formula, symmetry, system, functional, remark, result, experiment
C10H10Cl2CdN6O2, P-1, 2 GPa, rVV10, -, wavenumber of the lowest-lying optical phonon at the Brillouin zone centre (negative if imaginary) 27.38 cm-1, -
K2CdGe, Cmcm, -, DFT (PBEsol), -, Voigt–Reuss–Hill shear modulus 9.78 GPa; Hill-averaged Young's modulus 24.71 GPa; νH 0.264; longitudinal sound speed in the polycrystalline material 3.021 km s⁻¹; isotropic aggregate VS 1.710 km s⁻¹; Debye temperature ΘD from the average sound velocity 177.1 K, -
Fe2Ni9Si, P4/mmm, -, DFT (r2SCAN), -, stiffness matrix element C13 173.1 GPa; stiffness matrix element C33 312.5 GPa; stiffness matrix element C44 148.6 GPa; maximum atom-resolved spin moment 3.238 Bohr magnetons; νH 0.286; longitudinal sound speed in the polycrystalline material 6.534 km s⁻¹, -
Sr6TeS4Se, C2/m, 2 GPa, hybrid DFT (HSE06), -, calculated direct band gap 3.261 eV; directionally averaged hole effective mass (harmonic mean) 0.496 m_0, -
alpha-MoB2, P6/mmm, +1% uniaxial strain along [1-100], DFT (LDA), -, volume per atom 8.5 Å³ per atom, unstrained MoB2 (P6/mmm): volume = 8.36 Å³/atom (diffraction)
tetragonal CHN, I4mm, 3 GPa, MACE-MPA-0+D3(BJ) (machine-learned potential), -, volume per atom 9.4 Å³ per atom, -
HfTi3Co2Au2, Cm, 5 GPa, DFT (r2SCAN), -, mean density of states in a window of roughly ±0.4 eV centred on EF 0.750 states/eV per atom, -
PtTi4Al5, P4/m, -, DFT (r2SCAN), -, ΔEf -0.53 eV/atom, -
Hf2S, P6_3/mmc, -1.6% axial strain in the [1-100] direction, AM05, doubtful, mean density of states in a window of roughly ±0.2 eV centred on EF 0.483 states/eV per atom, -
Cr4NiGaC2, P-6m2, +1.5% uniaxial strain along [11-20], DFT (r2SCAN), -, reflectance R at λ = 589 nm 60.49 %; refractive index at 589 nm 3.239; refractive index at 193 nm 1.797; k at 193 nm 2.937, -
C10H14N4NiO10, P-1, 2 GPa, HSEsol, -, total magnetic moment per atom 0.05 μB/atom, -
PdNi4Cu4In3, P3m1, 3 GPa, BLYP, -, mean density of states in a window of roughly ±0.4 eV centred on EF 0.502 states/eV per atom, -